In3Ga3P2As4 in P3m1, trigonal
functional: HSE06
energy of formation: -0.38 eV per atom

lead magnesium selenide PbMgSe2 in Pmc21, orthorhombic, at the lattice parameters of PbCdSe2
functional: r²SCAN
hole mass (harmonic mean over directions): 0.814 m_e
median energy of the optical transitions: 4.808 eV

Ca2NiSi3 in P-62m
functional: PET-OMat-S (machine-learned potential)
energy of formation: -0.47 eV per atom

intermetallic CsRbAgBi in P21/m, monoclinic
functional: HSE06
calculated smallest direct gap: 1.293 eV
shear modulus (Hill average): 6.16 GPa
Young's modulus (Hill average): 16.05 GPa
Poisson's ratio (Hill average): 0.303
longitudinal speed of sound in a polycrystal: 2.049 km/s
transverse speed of sound in a polycrystal: 1.090 km/s

C4H6I2N2Zn in Cmcm, orthorhombic, at a pressure of 0.5 GPa
functional: r²SCAN+D3(BJ)
volume: 16.1 Å³ per atom
observed: C4H6I2N2Zn (Cmcm) at ambient pressure: volume = 17.37 Å³/atom (220 K, diffraction)

barium copper oxide BaCu2O2 in I41/amd, tetragonal, at the lattice parameters of SrCu2O2
functional: r²SCAN+D4
hole mass (harmonic mean over directions): 0.721 m_e

scandium hafnium arsenide Sc2HfAs3 in I4/mmm, tetragonal
functional: r²SCAN
density of states within about 0.2 eV of the Fermi level: 0.262 states/eV per atom

intermetallic ScTiIr2 in P4/mmm, tetragonal, at the lattice parameters of ScTiNi2
functional: PBEsol
mean distance to the nearest neighbour: 2.627 Å
mean distance from the Ir site to its 13 nearest neighbours: 2.789 Å

Mg2AlSbN4 in Pmn21, orthorhombic, uniaxial [001] strain of +1.5%
functional: PBEsol
mean electron mass: 0.22 electron masses

C7H5F2NO in P21
functional: SG4
calculated band gap: 3.75 eV

iron cobalt silicide Fe3CoSi4 in R3, rhombohedral
functional: WC
density of states within about 0.2 eV of the Fermi level: 0.796 states/eV per atom
spin polarisation near the Fermi level: 17.10 %
largest spin moment on one atom: 0.450 μB

LaRuRhPt3 in Imma
functional: PBEsol
elastic Debye temperature: 312.1 K